Calculated properties

- SnGeSTe in R3m, +2.4% (0001) biaxial strain, out-of-plane dimension fixed: PBEsol mean distance to the nearest neighbour 2.815 Å, shortest distance from S to its first shell of neighbours 2.768 Å, longest distance from S to its first shell of neighbours 2.984 Å
- InAuNiSn in P3m1, +1.5% (11-20) biaxial strain, out-of-plane dimension fixed: PBEsol electron-phonon coupling constant λ 0.404, electrons' mean free path at 300 K 10.48 nm
- Al4NAs3 in Amm2, biaxial ε∥ = +1.5%, (001) plane: GFN1-xTB (tight binding) (remark: doubtful: it relaxed to a cell whose proportions differ from the given one's by over 8%) energy relative to the unstrained cell 2.135 meV/atom, mean in-plane stress, positive in tension 1.247 GPa
- SrAg2GaIn in Imm2: PET-OMAD-S (machine-learned potential) (remark: doubtful: it relaxed to a cell whose proportions differ from the given one's by over 8%) shear modulus (Hill average) 16.45 GPa, Young's modulus (Hill average) 44.88 GPa, Poisson's ratio (Hill average) 0.364, longitudinal speed of sound in a polycrystal 3.285 km/s, transverse speed of sound in a polycrystal 1.518 km/s, elastic Debye temperature 179.8 K
- ordered Sn0.5Ge3.5C in I-4m2, +2% (100) biaxial strain, out-of-plane dimension fixed: PBEsol (remark: without LO-TO splitting) highest zone-center phonon 474 cm-1
- Ga3N2As in P3m1, +2% biaxial strain in the (10-10) plane: PET-MAD-S 1.6 (machine-learned potential) energy relative to the unstrained cell 8.453 meV/atom, mean in-plane stress, positive in tension 4.507 GPa
- Al4Se4BrClI2 in P1: r2SCAN+D3(BJ)-ATM volume 30.6 Å³/atom
- Ti2GaN in R-3m, +1.5% shear strain between [1-100] and [0001]: PET-OMat-S (machine-learned potential) energy relative to the unstrained cell 0.827 meV/atom, shear stress 1.321 GPa
- CaZnAsF in P4/nmm: rev-vdW-DF2 (remark: doubtful: it includes the strain energy of another functional's geometry) formation energy -1.88 eV/atom
- GaAl3N4 in Cm: r²SCAN shortest distance from Ga to its first shell of neighbours 1.934 Å, longest distance from Ga to its first shell of neighbours 1.955 Å
- Hf2V3Pt in R-3m: r²SCAN lattice constant a 5.081 Å, lattice constant c 13.09 Å, density 12.00 g/cm³, mean distance to the nearest neighbour 2.703 Å
- ZrCuZn2 in F-43m: HSE06 calculated band gap 0.00 eV
- AuZrAsO5 in C2/c: r²SCAN calculated smallest direct gap 2.490 eV
- YRhH6 in R-3m: PET-OMAD-S (machine-learned potential) bulk modulus 89 GPa
- InGa3P2Sb2 in P3m1, +1.5% biaxial strain in the (0001) plane: PET-OMat-S (machine-learned potential) (remark: without LO-TO splitting) highest zone-center phonon 326 cm-1
- L10 ZnPt: r²SCAN lattice constant a 2.858 Å, lattice constant c 3.463 Å, mean distance to the nearest neighbour 2.661 Å, mean distance from Zn to its 12 nearest neighbours 2.727 Å [measured: a = 2.864, c = 3.51 Å (diffraction)]
- Sr2CuO3 in Immm, +1% biaxial strain in the (010) plane: PBEsol density of states within about 0.2 eV of the Fermi level 0.119 states/eV per atom, energy relative to the unstrained cell 1.789 meV/atom, mean in-plane stress, positive in tension 1.979 GPa
- GaBiS2 in P2/c: LDA formation energy -0.55 eV/atom
- Zr2CN in Pmma: HISS+SOC density of states within about 0.2 eV of the Fermi level 0.333 states/eV per atom
- NaLiIn2O4 in I-4: RPA@r2SCAN formation energy -1.78 eV/atom
- trigonal BaSi2 in P-3m1, uniaxial strain ∥ [11-20]: -0.8%: HSE06 density of states within about 0.2 eV of the Fermi level 0.224 states/eV per atom, mean Fermi velocity 6.249 10⁵ m/s
- Ti4PtCu in Cmmm: HSE06 volume 15.6 Å³/atom
- Ru2Al7 in P-31m: PET-OMat-S (machine-learned potential) (remark: without LO-TO splitting) highest zone-center phonon 361 cm-1
- In4GaP2As3 in R3m: r²SCAN formation energy -0.38 eV/atom
- CsRbAgSb in Ama2, biaxial ε∥ = -1.5%, (001) plane: r²SCAN (remark: without LO-TO splitting) highest zone-center phonon 192 cm-1
- CaLaRh2 in Fm-3m: PBEsol resistivity at 300 K 15.1 μΩ cm
- CoPt5 in P4/mmm: LDA calculated band gap 0.00 eV
- Nb2RuAl3 in R-3m: PET-OMAD-S (machine-learned potential) lowest optical phonon at the zone centre (negative if imaginary) 81.17 cm⁻¹
- CoMoN2 in P63/mmc: SevenNet-0 (machine-learned potential) volume 9.8 Å³/atom
- Ni2Te in Cmcm, biaxial ε∥ = +1.5%, (010) plane: r²SCAN density of states within about 0.2 eV of the Fermi level 1.071 states/eV per atom
- Cu10SnGe in C2/m: r²SCAN volume 12.6 Å³/atom
- Sn2Ge2S2TeSe in Pm: rev-vdW-DF2 formation energy -0.39 eV/atom